DFT results

| formula | symmetry | case | theory | remark | result | measured |
|---|---|---|---|---|---|---|
| rhombohedral KNbO3 | R3m | -3% biaxial strain in the (11-20) plane | hybrid DFT (HSE06) | - | mean electron effective mass 0.47 electron masses | - |
| BaRh2Sn | P63/mmc | - | DFT (r2SCAN) | doubtful | lattice constant c 11.19 Å | - |
| InNF | C2/m | - | hybrid DFT (HSE06) | - | mean electron effective mass 0.57 electron masses | - |
| Ba2CoPO6 | Fm-3m | spins alternating (111) planes | DFT (r2SCAN) | - | density of states within about 0.4 eV of the Fermi level 0.456 states/eV per atom; largest spin moment on one atom 2.881 μB | - |
| 3R-CuCNS | - | - | hybrid DFT (HSE06) | - | lattice constant a 3.904 Å; lattice constant c 16.43 Å; density 2.795 g/cm³; mean distance to the nearest neighbour 1.477 Å | a = 3.857, c = 16.449 Å (3-layer polytype, powder X-ray diffraction); CuCNS (phase not stated): density 2.85 g/cm³ (288 to 298 K) |
| OsAc2KSe6 | Fm-3m | - | DFT (PBEsol) | - | density of states within about 0.2 eV of the Fermi level 0.999 states/eV per atom; spin polarisation near the Fermi level 4.63 %; largest spin moment on one atom 0.361 μB | - |
| SrTaNO2 | Pmc21 | +2% uniaxial strain along [010] | TASK | - | onset of strong absorption (10 per μm) 3.710 eV; reflectance at 589 nm 17.41 %; refractive index at 589 nm 2.432; extinction coefficient at 589 nm 0.002; refractive index at 193 nm 2.209; extinction coefficient at 193 nm 0.987 | - |
| Cu4As6N12O | I-43m | - | DFT-LDA | - | net magnetic moment 0.10 μB per atom | - |
| NpCs2I6 | Fm-3m | - | MS-PBEl | - | net magnetic moment 0.33 μB per atom | - |
| TiPt4S4Se6 | P3m1 | +2.25% shear strain between [1-100] and [0001] | r²SCAN+D3(BJ) | - | density of states within about 0.4 eV of the Fermi level 0.185 states/eV per atom; energy relative to the unstrained cell 0.612 meV/atom; shear stress 0.410 GPa | - |
| Zn2Ni4Hf3 | C2/m | - | hybrid DFT (HSE06) | - | volume 15.1 Å³ per atom | - |
| Zn2Ag9Fe | P4/mmm | - | DFT (r2SCAN) | - | net magnetic moment 0.26 μB per atom | - |
| GaRuFe | Cm | - | MACE-MPA-0 (machine-learned potential) | not the ground state | transverse speed of sound in a polycrystal 2.664 km/s; elastic Debye temperature 373.6 K | - |
| CAsF5N2OSe2 | P21/c | on the lattice of CAsF5N2OS2 | HSE06+D3 | doubtful | hole mass (harmonic mean over directions) 8.665 m_e | - |
| Pd2PtFe2Mn | P2/m | - | GAM | not the ground state; doubtful: it includes the strain energy of another functional's geometry | formation energy -0.17 eV per atom | - |
| InSnBa2 | Cm | uniaxial strain ε = -1.5% along [100] | DFT (r2SCAN) | - | lattice constant a 8.227 Å; lattice constant b 4.846 Å; lattice constant c 9.789 Å; density 4.503 g/cm³; mean distance to the nearest neighbour 3.179 Å; shortest distance from In to its first shell of neighbours 2.920 Å | - |
| BiOsBa2O6 | R-3 | - | DFT-LDA | - | largest spin moment on one atom 1.726 μB | - |
| Nb2Se | C2/m | - | hybrid DFT (HSE06) | - | calculated band gap 0.00 eV | - |
| AgCrRh2 | P4/mmm | on the lattice of MgCrRh2 | DFT (r2SCAN) | - | density of states within about 0.2 eV of the Fermi level 0.850 states/eV per atom; mean Fermi velocity 3.137 10⁵ m/s; spin polarisation near the Fermi level 20.23 %; largest spin moment on one atom 2.518 μB | - |
| Na3PSe4 | Pmn21 | - | DFT (r2SCAN) | - | calculated smallest direct gap 2.376 eV | - |
| Na3SbTe4 | Cmmm | - | r²SCAN-L | - | density of states within about 0.2 eV of the Fermi level 0.337 states/eV per atom | - |
| SnW3S7Te | P3m1 | - | DFT (r2SCAN) | doubtful: it includes the strain energy of another functional's geometry | formation energy -0.52 eV per atom | - |
| AgI3 | R-3m | at 4.5 GPa | DFT (PBEsol) | - | volume 32.3 Å³ per atom | - |
| ZnCd3S4 | I-42m | - | hybrid DFT (HSE06) | - | calculated band gap 2.32 eV | - |